At the r2SCAN, at 300 K with vibrations level, Zn3Cr3O8 [R-3m] shows a vibrationally corrected r²SCAN volume at 300 K of 10.44 Å3/atom.
At the r2SCAN, at 300 K with vibrations level, A15 Mo₃Sn shows a vibrationally corrected r²SCAN volume at 300 K of 16.63 Å3/atom.
According to r2SCAN, at 300 K with vibrations, ordered TiSn₀.₁₂₅Si₀.₈₇₅ [P1̄] has a vibrationally corrected r²SCAN volume at 300 K of 15.58 Å3/atom.
At the r2SCAN, at 300 K with vibrations level, LaHf3N4 [P63/mmc] shows a vibrationally corrected r²SCAN volume at 300 K of 13.04 Å3/atom.
According to r2SCAN+rVV10, at 300 K with vibrations, A7 antimony has a vibrationally corrected r²SCAN volume at 300 K of 31.00 Å3/atom. Experimentally, it has a volume of 30.14 Å³/atom (diffraction).
At the r2SCAN, at 300 K with vibrations level, Mn₆Ga₂C [P4/mmm] shows a vibrationally corrected r²SCAN volume at 300 K of 13.44 Å3/atom.
At the r2SCAN, at 300 K with vibrations level, SmPdSb₂ [P4/nmm] shows a vibrationally corrected r²SCAN volume at 300 K of 24.59 Å3/atom.
At the r2SCAN, at 300 K with vibrations level, V₆CoNi [Pm3̄] shows a vibrationally corrected r²SCAN volume at 300 K of 12.46 Å3/atom.
According to r2SCAN, at 300 K with vibrations, Nb3Au [Pm-3n] has a vibrationally corrected r²SCAN volume at 300 K of 17.90 Å3/atom. In the lab, it shows a volume of 17.73 Å³/atom (diffraction).
At the r2SCAN, at 300 K with vibrations level, Hf₂Si (dihafnium silicide) [I4/mcm] shows a vibrationally corrected r²SCAN volume at 300 K of 18.66 Å3/atom.
At the r2SCAN, at 300 K with vibrations level, Cu₃SbSe₄ [I4̄2m] shows a vibrationally corrected r²SCAN volume at 300 K of 22.88 Å3/atom. In the lab, Cu3SbSe4 (I-42m) shows a volume of 22.59 Å³/atom (diffraction).
According to r2SCAN, at 300 K with vibrations, rock-salt scandium nitride has a vibrationally corrected r²SCAN volume at 300 K of 11.50 Å3/atom. Measurements on it find a volume of 11.39 Å³/atom (diffraction).
According to r2SCAN, at 300 K with vibrations, Ti2MoCu [Fm-3m] has a vibrationally corrected r²SCAN volume at 300 K of 15.00 Å3/atom.
At the r2SCAN, at 300 K with vibrations level, Lu2BeC2 [I4/mmm] shows a vibrationally corrected r²SCAN volume at 300 K of 14.27 Å3/atom.
At the r2SCAN, at 300 K with vibrations level, CaAs₂O₆ [P3̄1m] shows a vibrationally corrected r²SCAN volume at 300 K of 11.61 Å3/atom.
According to r2SCAN, at 300 K with vibrations, monoclinic wolframite scandium niobate has a vibrationally corrected r²SCAN volume at 300 K of 11.73 Å3/atom.
According to r2SCAN, at 300 K with vibrations, MnCoGa [I4mm] has a vibrationally corrected r²SCAN volume at 300 K of 12.96 Å3/atom.
At the r2SCAN, at 300 K with vibrations level, La₂Al₂Si₃ [C2/m] shows a vibrationally corrected r²SCAN volume at 300 K of 23.45 Å3/atom.
According to r2SCAN, at 300 K with vibrations, Zr₂Al₄C₅ [R3̄m] has a vibrationally corrected r²SCAN volume at 300 K of 12.15 Å3/atom. In the lab, Zr2Al4C5 (R3m) shows a volume of 11.86 Å³/atom (diffraction).
At the r2SCAN, at 300 K with vibrations level, Cr4GaAlC2 [P-6m2] shows a vibrationally corrected r²SCAN volume at 300 K of 11.46 Å3/atom.
According to r2SCAN, at 300 K with vibrations, Ti₃InC₂ MAX phase has a vibrationally corrected r²SCAN volume at 300 K of 13.52 Å3/atom.
According to r2SCAN, at 300 K with vibrations, CaScPd₂ [P4/mmm] has a vibrationally corrected r²SCAN volume at 300 K of 20.03 Å3/atom.
At the r2SCAN, at 300 K with vibrations level, Sc4Se3S [Cmmm] shows a vibrationally corrected r²SCAN volume at 300 K of 19.98 Å3/atom.
At the r2SCAN, at 300 K with vibrations level, NaSrCu [P-3m1] shows a vibrationally corrected r²SCAN volume at 300 K of 36.30 Å3/atom.